Compound; Space group; Case; Theory; Remark; Result; measured
NbF5; I4/m; cell parameters taken from BiF5; PBE+D3(BJ); -; "mean distance to the nearest neighbour 1.920 Å; mean distance from the Nb site to its 6 nearest neighbours 1.970 Å"; -
ErPt5; P6/mmm; -2.4% uniaxial strain along [11-20]; DFT-PBEsol; -; calculated band gap 0.00 eV; -
Sn2NiCu3Ag2; Pm; ε_biax = +3% in the (100) plane; DFT-PBE; -; "density of states within about 0.2 eV of the Fermi level 0.368 states/eV per atom; mean in-plane stress, positive in tension 2.281 GPa"; -
Hf2CN; R-3m; -; DFT-PBEsol; -; "density of states within about 0.2 eV of the Fermi level 0.223 states/eV per atom; mean Fermi velocity 9.220 10⁵ m/s"; -
CsKBrI; P4mm; +2% biaxial strain in the (100) plane, other dimensions held; HSE06@PBE; -; calculated smallest direct gap 4.942 eV; -
beta-GaS; P63/mmc; -; PBE+D3(BJ); -; volume 21.8 Å³/atom; volume = 21.57 Å³/atom (diffraction)
hexagonal-diamond Ge; P63/mmc; +2.4% biaxial strain in the (0001) plane; DFT-PBE; -; lowest optical phonon at the zone centre (negative if imaginary) 52.22 cm⁻¹; -
GaIn3Te4; -; ultrathin sheet; PBEsol+D3; -; electron affinity 4.23 eV; -
AlGa2In3P6; P3m1; -; DFT-PBEsol; -; "density 4.245 g/cm³; mean distance to the nearest neighbour 2.416 Å; lattice constant a 3.989 Å; lattice constant c 19.77 Å; mean distance from the P site to its 4 nearest neighbours 2.454 Å"; -
stishovite (SiO2); P42/mnm; -; SevenNet-0 (machine-learned potential); -; bulk modulus 310 GPa; bulk modulus = 313 GPa (rutile type, single crystal, single-crystal XRD compression)
GaInS2; R3m; -; PBE+D3; -; formation energy -0.68 eV/atom; -
YNbO4; I41/a; on the lattice of YVO4; DFT-PBEsol; without LO-TO splitting; highest zone-center phonon frequency 815 cm-1; unstrained YNbO4 (M fergusonite (monoclinic), C2/c): highest zone-centre phonon = 832 cm⁻¹ (Raman-active modes only, Raman spectroscopy)
W2Ta; Fmmm; ε_biax = -1.2% in the (001) plane; DFT-PBE; without LO-TO splitting; highest zone-center phonon frequency 188 cm-1; -
Ti3Cu2Al; Pmmn; +2.4% uniaxial strain along [010]; EAM (force field); doubtful: it relaxed to a cell whose proportions differ from the given one's by over 8%; volume 15.7 Å³/atom; -
GeBi2SeTe3; -; sheet; DFT-HSE06; -; calculated band gap 0.37 eV; -
MoTeSe; -; sheet; rev-vdW-DF2; -; formation energy -0.32 eV/atom; -
TiPO4; Cmcm; ε_biax = -0.5% in the (010) plane; PET-OMAD-S (machine-learned potential); -; "energy relative to the unstrained cell 0.448 meV/atom; mean in-plane stress, positive in tension -1.331 GPa"; -
GeInSbS4; I-4m2; -; PET-OMat-S (machine-learned potential); -; formation energy -0.24 eV/atom; -
Al2GaInP4; Pm; -; DFT-PBE; -; "density 3.398 g/cm³; mean distance to the nearest neighbour 2.399 Å; lattice constant a 6.516 Å; lattice constant b 3.960 Å; lattice constant c 6.862 Å; β of the conventional cell 90.09 °"; -
MgZnO2; R3m; -1.2% uniaxial strain along [11-20]; rigid-ion Morse (force field); -; volume 11.8 Å³/atom; -
WO3; Pm-3m; +1.6% biaxial strain in the (110) plane; DFT (LDA); doubtful; volume 13.6 Å³/atom; unstrained WO3 (P21/c): volume = 13.22 Å³/atom (diffraction)
NiAgLiF4; P4122; -; DFT-r2SCAN; -; largest spin moment on one atom 1.750 μB; -
TiZrHfN3; Imm2; -; DFT-PBEsol; -; density of states within about 0.2 eV of the Fermi level 0.374 states/eV per atom; -
BiHgLi2; F-43m; -; AM05; without LO-TO splitting; highest zone-center phonon frequency 267 cm-1; -
CrHfC; P3m1; cell parameters taken from HfMoC; revPBE; -; "density of states within about 0.2 eV of the Fermi level 0.816 states/eV per atom; mean Fermi velocity 2.150 10⁵ m/s; spin polarisation near the Fermi level -24.73 %; largest spin moment on one atom 1.599 μB"; -
rock-salt ScS; Fm-3m; +2% biaxial strain in the (001) plane, other dimensions held; MACE-MPA-0 (machine-learned potential); -; "energy relative to the unstrained cell 11.38 meV/atom; mean in-plane stress, positive in tension 4.759 GPa"; -
CHfSiO6; P1; ε_biax = +2% in the (100) plane; DFT-PBEsol; -; "energy relative to the unstrained cell 6.722 meV/atom; mean in-plane stress, positive in tension 4.644 GPa"; -
MoWS3Se; -; ultrathin sheet, uniaxially strained in-plane by -0.8%, normal to a shortest lattice vector; DFT-r2SCAN; doubtful; hole mass (harmonic mean over directions) 0.489 m_e; -
Ga2Ca; P6/mmm; initial space group P-3m1; DFT-PBE; doubtful: it includes the strain energy of another functional's geometry; energy relative to the R-3m structure -130.0 meV/atom; -
MoSSe; P-6m2; ε_biax = +2% in the (0001) plane; DFT (LDA); -; "energy relative to the unstrained cell 11.26 meV/atom; mean in-plane stress, positive in tension 4.955 GPa"; -
VNbTiN3; C2/c; -; DFT-PBEsol; -; calculated band gap 0.00 eV; -
Ti4HfSe10; P-3m1; -0.75% [1-100] uniaxial strain; PBE+D3(BJ); -; "lattice constant a 3.515 Å; lattice constant c 29.45 Å; density 6.082 g/cm³; mean distance to the nearest neighbour 2.562 Å; shortest distance from Se to its first shell of neighbours 2.544 Å; longest distance from Se to its first shell of neighbours 2.633 Å"; -